First-principles data

Within HSE03, GeSi2N4 (R3m, No. 160) (+3% strain applied along the [0001] axis) is found to have a computed minimum direct energy gap of 3.335 eV.

Within PBE, a two-dimensional crystal of WTiSe4 is found to have a WF of 5.5 eV.

A sheet of TlGaSSe was studied in HSEsol, where its computed bandgap energy equals 2.2 eV.

Within PET-OMat-S+D3(BJ) (machine-learned potential), Sb2SeTe2 (R3m) (+1.6% biaxial strain in the (0001) plane) is found to have an E(ε) − E(0) of 2.819 meV per atom and an average of the two in-plane principal stresses (tension taken as positive) of 0.846 GPa.

Al4TeSe2S (P3m1, No. 156) (same cell size and shape as Ga4TeSe2S) was studied in PBE+D3(BJ), where its nearest-neighbor distance averaged over all atoms equals 2.479 Å and its Al-site bond length averaged over the 4 nearest neighbours equals 2.502 Å.

Within PBE, La2YLuO6 (Pm, No. 6) (biaxially strained by +1.6% in the (100) plane) is found to have a me* of 1.41 m₀.

BaTeF6 (Fdd2, No. 43) (-2% strain applied along the [010] axis) was studied in r2SCAN, where its lattice parameter a equals 15.11 Å, its length of lattice vector b equals 14.90 Å, its cell parameter along the c axis equals 8.983 Å, its crystal density equals 4.980 g/cm^3, its nearest-neighbor distance averaged over all atoms equals 2.110 Å and its shortest bond length from Ba to its first coordination sphere equals 2.554 Å. In the lab, BaTeF6 (Fdd2) shows a = 15.059, b = 15.206, c = 9.005 Å (diffraction, on the paper's own axes).

Within PBE, cubic Ti3Sb (-2% strain applied along the [110] axis) is found to have a V/N of 18 Å3/atom. As measured, unstrained Ti3Sb (Pm-3n) has a volume of 17.76 Å³/atom (diffraction).